DFT results

Calculations on KIrO2 (P63/mmc) with MS2 yield a computed E_g (direct) of 2.160 eV.

Calculations on HfTi2SiO8 (Cmm2) (under 6 GPa pressure) with DFT (LDA) yield a computed E_g (direct) of 1.650 eV.

Calculations on Cu2InGaTe4 (I-4) (+0.75% biaxial strain in the (110) plane) with TASK yield a computed E_g (direct) of 0.863 eV. In experiments on Cu2InGaTe4 (alloy, I-42d), the band gap is 1.27 eV (film, optical absorption).

With DFT (LDA), we obtain for NaTaOCl4 (C2) a computed E_g (direct) of 2.507 eV.

Calculations on Rb4Li2BiSb (Amm2) (+3% axial strain along [001] at fixed cross-section) with DFT (LDA) yield a computed E_g (direct) of 0.532 eV.

With DFT (r2SCAN), we obtain for AgHg2GaTe4 (I-42m) ((001) plane strained biaxially by +1.2%) (remark: doubtful: the gap is so narrow that the bands may be crossed or inverted) a computed E_g (direct) of 0.094 eV.

Calculations on wolframite-type ScNbO4 (P2/c) with LAK yield a computed E_g (direct) of 4.145 eV. Experiment gives it a band gap of 4.8 eV (monoclinic wolframite-type, powder, UV-vis diffuse reflectance).

Calculations on CsRbNaAlH6 (F-43m) ((001) plane strained biaxially by +1%) with HISS yield a computed E_g (direct) of 4.099 eV.

Calculations on InGaO3 (R3c) (+0.75% biaxial strain in the (0001) plane) with AM05 yield a computed E_g (direct) of 1.798 eV. Experiment gives unstrained InGaO3 (β-Ga2O3 type, C2/m) a band gap of 3.3 eV (approximate).

With r2SCAN+rVV10, we obtain for BaMn2Bi2 (I4/mmm) (at 2 GPa) a computed E_g (direct) of 0.480 eV.

Calculations on tolovkite (IrSbS) (P213) with LAK yield a computed E_g (direct) of 2.078 eV.

Calculations on antifluorite K2S (under uniaxial strain of +2% in the [111] direction) with HSE06@PBE yield a computed E_g (direct) of 3.517 eV.

With DFT-PBEsol, we obtain for alpha-quartz GeO2 (P3121) (+1.6% axial strain along [1-100] at fixed cross-section) a computed E_g (direct) of 3.384 eV. In the lab, unstrained GeO2 (hexagonal, quartz type, P3121) shows a band gap of 6.6 eV.

Calculations on MgCu2SiS4 (I-42m) ((001) plane strained biaxially by +0.75%) with hybrid DFT (HSE06) yield a computed E_g (direct) of 2.941 eV. In experiments on unstrained MgCu2SiS4 (orthorhombic, Pmn21), the band gap is 3.2 eV.

Calculations on MgSnF6 (Fm-3m) (under 16 GPa pressure) with LC-ωPBE yield a computed E_g (direct) of 14.47 eV.

With hybrid DFT (HSE06), we obtain for Sn2GeSi (P-6m2) a computed E_g (direct) of 0.398 eV.

With HISS, we obtain for BeAl2SiN4 (I-42m) a computed E_g (direct) of 5.454 eV.

With r2SCAN50, we obtain for Zn5S2Se3 (Imm2) (under uniaxial strain of -2.4% in the [010] direction) a computed E_g (direct) of 5.292 eV. Measurements on ZnS0.4Se0.6 (alloy, F-43m) find a band gap of 2.83 eV (film, optical transmittance).

With DFT (LDA), we obtain for PNO2F6 (Cmmm) (under 1.5 GPa pressure) a computed E_g (direct) of 3.107 eV.

Calculations on Na2TiF6 (P-31m) with AM05 yield a computed E_g (direct) of 4.975 eV.

With DFT (LDA), we obtain for RbAgS (P-6m2) a computed E_g (direct) of 0.331 eV.

Calculations on InGaS3 (Cmc21) (+1.5% biaxial strain in the (010) plane, other dimensions held) with PBEsol+D3(BJ) yield a computed E_g (direct) of 1.620 eV. Experimentally, unstrained InGaS3 (P61) has a band gap of 2.73 eV (imaging spectroscopic ellipsometry).

With HISS, we obtain for Mg4ZnS2Se3 (Imm2) ((001) in-plane biaxial strain of +1.5%, no out-of-plane cell relaxation) a computed E_g (direct) of 3.948 eV.

With GW (G0W0@PBEsol), we obtain for tetragonal scheelite BiVO4 a computed E_g (direct) of 3.598 eV.